DFT results

compound & symmetry & case & experimental value & functional & remark & result \\
\hline
NaGaSe$_{2}$ & Pna2$_{1}$ & NSP calculation & - & PBE & - & density 3.70 g/cm^3; atomisation energy per atom 3.09 eV/atom \\
Ti3Ni3AlSi2 & P-62m & - & - & r²SCAN & - & energy relative to competing phases 39 meV per atom \\
double perovskite Ca$_{2}$AlTaO$_{6}$ & - & - & - & r²SCAN & - & ΔE$_{f}$ -3.4 eV/atom \\
Ba$_{5}$Mn$_{2}$Sn$_{2}$Te$_{3}$ & I4/mmm & - & - & r²SCAN & - & volume per atom 38 A^3/atom \\
Mn$_{3}$OsO$_{6}$ & R3 & - & - & r²SCAN+U & - & magnetic moment per atom 1.1 Bohr magnetons per atom \\
La$_{2}$Ru$_{2}$Be$_{3}$ & P$\bar{3}$m1 & - & - & r²SCAN+rVV10 & - & ΔE$_{f}$ 0.0 eV/atom \\
MgIrO$_{4}$ & I4$_{1}$md & - & - & r²SCAN & - & ΔE$_{f}$ -1.5 eV/atom \\
Li$_{2}$WO$_{4}$-IV & C2/c & - & - & r²SCAN & - & magnetic moment per atom 0.0 Bohr magnetons per atom \\
RbCu2As4 & Fddd & - & - & r²SCAN+rVV10 & - & ΔE$_{f}$ -0.2 eV/atom \\
tetragonal Ruddlesden-Popper Sr$_{3}$Hf$_{2}$O$_{7}$ & - & - & - & PBE0 & - & computed smallest direct band-gap energy E$_{g}$,dir 6.23 eV; density 6.89 g/cm^3; energy relative to competing phases 28 meV per atom \\
Mg$_{2}$Ga$_{5}$ & I4/mmm & - & - & PBE & - & volume per atom 19 A^3/atom \\
BaThF$_{6}$ & P$\bar{6}$ & - & - & PBE0 & - & ΔE$_{f}$ -4.3 eV/atom \\
NaOsO$_{3}$ & P2$_{1}$/m & NSP calculation & - & r²SCAN & - & ΔE$_{f}$ -1.4 eV/atom \\
Pb3O2(SeO3) & Cmc21 & - & - & PBE & - & magnetic moment per atom 0.0 Bohr magnetons per atom \\
Eu$_{5}$Nb$_{4}$MoO$_{20}$ & C2/c & - & - & r²SCAN & the magnetic order is undecided & largest local moment 6.11 Bohr magnetons; saturation magnetic polarisation J$_{s}$ 0.92 T; absolute spin polarisation at the Fermi level 100 % \\
CaLaFe2O6 & P-1 & - & - & r²SCAN & - & ΔE$_{f}$ -2.5 eV/atom \\
2H-PbI2 & P-3m1 & - & - & r²SCAN+rVV10 & - & magnetic moment per atom 0.0 Bohr magnetons per atom \\
Mg$_{3}$Rh$_{5}$B$_{2}$ & P4/mbm & - & - & PBE & - & volume per atom 13 A^3/atom \\
Fe$_{2}$OF$_{3}$ & P$\bar{1}$ & - & - & r²SCAN+U & - & magnetic moment per atom 0.2 Bohr magnetons per atom \\
BiB3S6 & P63/m & - & - & HSE06+D3 & - & volume per atom 23 A^3/atom \\
CaLaMnO$_{4}$ & Aem2 & - & - & r²SCAN+U+rVV10 & the magnetic order is undecided & largest local moment 3.34 Bohr magnetons; saturation magnetic polarisation J$_{s}$ 0.52 T; absolute spin polarisation at the Fermi level 100 %; E(lowest non-FM order) − E(FM) 1 meV per magnetic atom \\
Hf$_{5}$GeC$_{4}$ & P6$_{3}$/mmc & - & - & PBE & - & volume per atom 14 A^3/atom \\
zinc-blende LiF & F-43m & - & LiF (Fm-3m): volume = 8.17 Å³/atom (diffraction) & r²SCAN+U & - & volume per atom 10 A^3/atom \\
PbSnF$_{8}$ & I$\bar{4}$m2 & - & - & r²SCAN+rVV10 & - & magnetic moment per atom 0.0 Bohr magnetons per atom \\